DFT results

ZrPtS₂Se₂, 2D sheet, uniaxial Δa/a0 = +1.5%, with a the shortest lattice vector; WC; orientationally averaged effective hole mass (harmonic average): 0.688 m_0
HfSiO₄ (hafnium silicate) (P-4m2, no. 115); MACE-MPA-0 (machine-learned potential); average volume per atom: 11 Å³/atom; vs measured: HfSiO4 (I41/amd): volume = 10.73 Å³/atom (diffraction)